C10H2F4 (P21/c): calculated and measured properties

Volume. Calculations give 11.67 Å³/atom with r2SCAN+rVV10. Measurements give 12.46 Å³/atom (180 K, diffraction).